Simulation summary

PtSeS in P2/m by DFT-PBEsol (remark: doubtful: it includes the strain energy of another functional's geometry) => formation energy from the elements -0.4 eV atom⁻¹
YGaN$_{2}$ in P$\bar{4}$m2, No. 115, +1% uniaxial strain along [100] by DFT-r2SCAN => strain energy E$_{s}$ 0.614 meV per atom, uniaxial stress (tension positive) 1.402 GPa
ordered Sn$_{0.125}$Si$_{0.875}$ in Cm, No. 8, -1.6% biaxial strain in the (001) plane by vdW-DF-cx (remark: doubtful: the gap is so narrow that the bands may be crossed or inverted) => calculated E$_{g}$ 0.0 eV
ordered Cs$_{0.5}$Rb$_{1.5}$Te in P$\bar{4}$m2, No. 115 by DFT-PBEsol => compression modulus 12 GPa
Ca$_{2}$Mg$_{3}$Ga in R$\bar{3}$m, No. 166 by DFT-HSE06 => calculated E$_{g}$ 0.0 eV
Lu$_{3}$Al in Pm$\bar{3}$m, No. 221 by DFT-PBEsol => crystal density 9.592 g/cm^3, average nearest-neighbor distance 3.233 Å, cell parameter a 4.572 Å, avg. NN distance at the Lu site (12 neighbors) 3.233 Å
Ca$_{2}$PtAu in Fm$\bar{3}$m, No. 225 by PET-OMAD-S (machine-learned potential) => mean atomic volume 21 Å³/atom
hcp elemental silver in P6$_{3}$/mmc, No. 194 by HSE12s => mean atomic volume 18 Å³/atom [observed: volume = 17.81 Å³/atom (diffraction)]